Calculated properties

Within TASK, a Bi atom occupying a Se lattice site in MgCd3Se2Te2 in #38 (substituted fraction x = 1/8) is found to have a theoretical widest gap near the Fermi level of 0.891 eV and a theoretical gap between filled and empty levels of 0.290 eV.

NiTi2O5 in #63 was studied in HSE06, where its theoretical widest gap near the Fermi level equals 3.135 eV, its theoretical gap between filled and empty levels equals 3.135 eV and its largest spin moment on one atom equals 1.726 μB.

Within r2SCAN, a Cd atom occupying an Ag lattice site in KAg3ZrSe4 in #215 (16.7% Cd doping) is found to have a theoretical widest gap near the Fermi level of 1.032 eV and a theoretical gap between filled and empty levels of 0.000 eV.

Within mBJ, a neutral Ba antisite on the Pb site in BaPbCl4 in #123 (supercell size: 24 atoms) is found to have a theoretical widest gap near the Fermi level of 4.998 eV and a theoretical gap between filled and empty levels of 4.998 eV.

A Cd atom occupying a Hg lattice site (site 2 of 4) in Hg4BiS2Cl5 in #4 (substituted fraction x = 1/8) was studied in PBE0-1/3, where its theoretical widest gap near the Fermi level equals 4.409 eV and its theoretical gap between filled and empty levels equals 4.409 eV. When undoped Hg4BiS2Cl5 (P21) is measured, the band gap is 2.52 eV (powder, diffuse reflectance).

A neutral Se antisite on the S site in Zn4SSe2Te in #82 (supercell size: 32 atoms) was studied in HSE06, where its theoretical widest gap near the Fermi level equals 2.345 eV and its theoretical gap between filled and empty levels equals 2.345 eV.

A F atom occupying an O lattice site (2-fold site) in NiZnGeO4 in #63 (substituted fraction x = 1/16) was studied in HSE06 (remark: not the ground state; doubtful: the moment doesn't fit the electron count, so bands are partly filled on this k-mesh), where its theoretical widest gap near the Fermi level equals 2.803 eV, its theoretical gap between filled and empty levels equals 0.000 eV, its net spin moment of the cell equals 7.25 μB and its largest spin moment on one atom equals 1.737 μB.

Within HSE06, a neutral Mg-site vacancy (site 2 of 2) in Mg2CdZn2Se5 in #1 (supercell size: 30 atoms) (remark: doubtful: the moment doesn't fit the electron count, so bands are partly filled on this k-mesh) is found to have a theoretical widest gap near the Fermi level of 1.995 eV, a theoretical gap between filled and empty levels of 0.000 eV, a net spin moment of the cell of 1 μB and a largest spin moment on one atom of 0.375 μB.

Within PBE0, RbCl3 in R-3m is found to have a theoretical widest gap near the Fermi level of 4.811 eV, a theoretical gap between filled and empty levels of 4.811 eV, an elastic constant C11 of 9.93 GPa, an elastic constant C12 of 6.67 GPa, an elastic constant C13 of 7.26 GPa and an elastic constant C33 of 15.75 GPa.

Within HSE06, a Ca atom occupying a Zr lattice site in BaZrO3 in #140 (8.33% Ca doping) is found to have a theoretical widest gap near the Fermi level of 4.622 eV, a theoretical gap between filled and empty levels of 0.000 eV, a net spin moment of the cell of 2 μB and a largest spin moment on one atom of 0.161 μB. In the lab, undoped BaZrO3 (Pm-3m) shows a band gap of 4.93 eV (powder, diffuse reflectance).

An Ag atom occupying a Te lattice site (site 2 of 5) in Ga7Te10 in #155 (substituted fraction x = 1/20) was studied in HSE06, where its theoretical widest gap near the Fermi level equals 1.148 eV and its theoretical gap between filled and empty levels equals 0.000 eV.

A-type La2O3 was studied in HSE06, where its theoretical widest gap near the Fermi level equals 5.285 eV and its theoretical gap between filled and empty levels equals 5.285 eV. Measurements on La2O3 (P-3m1) find a band gap of 5.5 eV.

Within HSE06, Hf2GeSiO8 in #35 is found to have a theoretical widest gap near the Fermi level of 4.662 eV and a theoretical gap between filled and empty levels of 4.662 eV.

Within HSE06, an In atom occupying a Sr lattice site in BaSr2AlO4F in #140 (substituted fraction x = 1/8) is found to have a theoretical widest gap near the Fermi level of 2.814 eV, a theoretical gap between filled and empty levels of 1.298 eV and a net spin moment of the cell of 1 μB.

A Mo atom occupying a W lattice site in HfW2O8 in #164 (substituted fraction x = 1/6) was studied in PBEsol, where its theoretical widest gap near the Fermi level equals 3.572 eV and its theoretical gap between filled and empty levels equals 3.572 eV.

Bi substituting for S (site 2 of 3) in Mg2Cd3S3Te2 in Cm (1 in 9) was studied in WC, where its theoretical widest gap near the Fermi level equals 0.347 eV and its theoretical gap between filled and empty levels equals 0.000 eV.